DFT results

As measured, TaB2 (P6/mmm) has a volume of 8.98 Å³/atom (diffraction). We ran DFT-PBEsol on AlB2-type tantalum diboride and found that its atomic volume is 9.0 Å3/atom.
We ran DFT (LDA) on cubic CdHe2SnF6 (Fm-3m) and found that its atomic volume is 13.8 Å3/atom.
When orthorhombic MgBe3Se3Te (Pmm2) is calculated with TPSS, the atomic volume is 20.9 Å3/atom.
When trigonal TiTa2Si2C5 (P3m1) is calculated with r2SCAN+SOC, the atomic volume is 12.4 Å3/atom.
When cubic Ta2RuRh (Fm-3m) is calculated with PET-OMAD-S (machine-learned potential), the atomic volume is 15.6 Å3/atom.
We ran DFT-r2SCAN on tetragonal Mg2SeS (P-4m2) (periodic 2/2 multilayer) and found that its atomic volume is 24.3 Å3/atom.
When cubic MnFePtGa (F-43m) is calculated with DFT-PBEsol, the atomic volume is 12.8 Å3/atom.
When monoclinic Mg2CdZnTe4 (Cm) (-1.5% strain applied along the [010] axis) is calculated with DFT-PBEsol, the atomic volume is 32.0 Å3/atom.
We ran GFN1-xTB (tight binding) on Ga5P2As2Sb (R3m) and found that its atomic volume is 24.3 Å3/atom.
When hexagonal HfWN2 (P-6m2) is calculated with BEEF-vdW, the atomic volume is 12.8 Å3/atom.
When tetragonal Co2VSi3 (P-4m2) is calculated with DFT-r2SCAN, the atomic volume is 12.9 Å3/atom.
When monoclinic Mg4TaNbN6 (Cm) (biaxially strained by +1.6% in the (100) plane) is calculated with PET-OMAD-S (machine-learned potential), the atomic volume is 13.4 Å3/atom.
We ran DFT-r2SCAN on tetragonal K2Na2SSe (P4mm) and found that its atomic volume is 27.3 Å3/atom.
We ran DFT-r2SCAN on monoclinic Ag2CdSnS4 (Pm) and found that its atomic volume is 24.8 Å3/atom.
In the lab, TiRuSi (Ima2) shows a volume of 14.16 Å³/atom (diffraction). We ran DFT-r2SCAN on orthorhombic TiRuSi (Pnma) and found that its atomic volume is 14.4 Å3/atom.
When TiMo3 (Fm-3m) is calculated with DFT-PBEsol, the atomic volume is 15.2 Å3/atom.